Simulation summary

| compound | symmetry | system | experiment | theory | volume [Å^3/atom] |
|---|---|---|---|---|---|
| Sn7C | Pm | - | - | SevenNet-l3i5 (machine-learned potential) | 30.4 |
| Sn7S2Se2Te3 | C2/m | - | - | PBEsol | 27.5 |
| SrAlGaPo4 | I222 | - | - | r²SCAN | 36.3 |
| ditantalum pentoxide | Cmmm | at a pressure of 1.5 GPa | Ta2O5 (Pmmm) at ambient pressure: volume = 12.73 Å³/atom (diffraction) | PET-OMAD-S (machine-learned potential) | 13.7 |
| Ba3SrHf2Se4S4 | P1 | - | - | r²SCAN | 32.2 |
| ilmenite-type zinc metasilicate | R-3 | under uniaxial strain of -2.25% in the [1-100] direction | unstrained ZnSiO3 (C2/c): volume = 11.05 Å³/atom (diffraction) | MACE-MPA-0 (machine-learned potential) | 9.3 |
| Nb4Mo3Pt | Pmmm | - | - | HSE06 | 16.5 |
| Cs2SrMnI5Br | I4mm | - | - | MACE-MPA-0 (machine-learned potential) | 45.0 |